Simulation summary

perovskite ZrBaS$_{3}$, on the r2SCAN+rVV10 structure
functional: r²SCANh
computed direct gap E$_{g}$^dir: 1.87 eV
experiment: band gap = 1.78 eV (powder, diffuse reflectance)

CsLu7S11 (Cmce)
functional: HSE06+D3
computed direct gap E$_{g}$^dir: 2.82 eV